Simulation summary

formula, space group, system, method, remark, result, experimental value
rhombohedral VTiCN, "R3m, #160", at 7.5 GPa, DFT-LDA, without LO-TO splitting, highest Γ-point phonon frequency 753 1/cm, -
monoclinic BiSbSe2Te, "Cm, #8", -, vdW-DF3-opt1, -, atomic volume 29.2 A^3/atom, -
trigonal Ga3AlPAs3, "P3m1, #156", +1% biaxial strain in the (0001) plane, DFT (PBEsol), without LO-TO splitting, highest Γ-point phonon frequency 371 1/cm, -
tetragonal Sc2S, "P4/nmm, #129", -, WC+SOC, -, electronic DOS in a window of about ±0.2 eV centered on the Fermi energy 0.843 states/eV per atom, -
tetragonal strontium hafnium oxide, -, -, HSE06 hybrid DFT, -, "theoretical direct gap E_g,dir 5.785 eV", "SrHfO3 (Pnma): band gap = 6.1 eV (film, spectroscopic ellipsometry)"
hexagonal rubidium cadmium trichloride, "P63/mmc, #194", "+1.5% biaxial strain in the (10-10) plane, other dimensions held", r2SCAN meta-GGA, without LO-TO splitting, highest Γ-point phonon frequency 255 1/cm, -
monoclinic InAl4As2Sb3, "Cm, #8", +2% uniaxial strain along [010], r2SCAN meta-GGA, -, atomic volume 27.9 A^3/atom, -
tetragonal WInAl2, "I4/mmm, #139", -, r2SCAN+SOC, -, electronic DOS in a window of about ±0.2 eV centered on the Fermi energy 0.772 states/eV per atom; average v_F 2.521 10⁵ m/s, -
orthorhombic distrontium stannate, "Cmce, #64", -1% biaxial strain in the (100) plane, mBEEF, -, "theoretical direct gap E_g,dir 3.791 eV", "unstrained Sr2SnO4 (Cmce): optical gap = 4.6 eV (roughly, at an unstated temperature, by optical absorption)"
cubic HfRhBi, "F-43m, #216", -, DFT (PBEsol), without LO-TO splitting, highest Γ-point phonon frequency 189 1/cm, -
rhombohedral SrPdNiZn, "R3m, #160", -, r2SCAN meta-GGA, -, formation energy per atom -0.32 eV atom⁻¹, -
orthorhombic HfNb2, "Cmcm, #63", -, DFT (PBEsol), -, electronic DOS in a window of about ±0.2 eV centered on the Fermi energy 1.345 states/eV per atom, -